Calculations on the (10-10) surface of cinnabar (HgS) (P3221) (8.3 Å film) with DFT (PBEsol) yield a surface energy of 0.6 J m-2.

With DFT (PBEsol), we obtain for the (11-20) surface of Co3Ge2 (P-6m2) (3.9 Å film) a magnetic moment per atom of 0.5 μB/atom.

With DFT (PBEsol), we obtain for neutral Al_{i} in In2AlAs3 (I-4m2) (30-atom cell, μ_i = μ_i(pure element)) an energy of formation of 2.7 eV.

Calculations on the TaNbN2 (100) surface (Imm2) (film thickness 5.9 Å) with DFT (r2SCAN) yield a density of electronic states g(E) within roughly 0.2 eV on either side of the Fermi level of 0.536 states/eV per atom.

With HSE06@PBE, we obtain for the AlBN2 (010) surface (Cm) (film thickness 6.7 Å) an E_vac − E_VBM of 5.7 eV.

With DFT (LDA), we obtain for PtNiSi2 (P4mm) an a-axis lattice constant of 3.253 angstrom, a cell parameter along the c axis of 4.824 angstrom, a crystallographic density D_x of 10.08 g cm⁻³, a ⟨d_NN⟩ of 2.337 angstrom and a minimum atomic pair distance r_min of 2.292 angstrom.

With r2SCAN+D3(BJ)-ATM, we obtain for Al substituting for Cd in CdZn5STe5 (P3m1) (1 in 4) (remark: doubtful: it includes the strain energy of another functional's geometry) a substitutional energy of 0.9 eV.

Calculations on the polar orthorhombic ZrO2 (100) surface (film thickness 8.0 Å) with HSE06@PBE yield a calculated direct band gap of 5.585 eV. As measured, bulk ZrO2 (monoclinic, P21/c) has a smallest direct gap of 5.3 eV (electron energy loss spectroscopy).

Calculations on neutral Cr_{La} in LaCr2BO6 (R32) (calculated in a cell of 40 atoms) with WC yield a total magnetization of the cell of 3 μ_B and a maximum atom-resolved spin moment of 2.115 μ_B.

Calculations on neutral Te_{i} in LaGaTe3 (P3m1) (35-atom cell, μ_i = μ_i(pure element)) with optB88-vdW (remark: doubtful: it includes the strain energy of another functional's geometry) yield an energy of formation of 1.3 eV.

Calculations on CdGeCl6 (R3) with SevenNet-l3i5+D3(BJ) (machine-learned potential) yield an atomic volume of 25 Å^3/atom.

Calculations on neutral Pt_{Te} (next to 3 Pd) in PdPtTe2 (R3m) (calculated in a cell of 28 atoms) with DFT (LDA) yield a density of electronic states g(E) within roughly 0.4 eV on either side of the Fermi level of 0.516 states/eV per atom.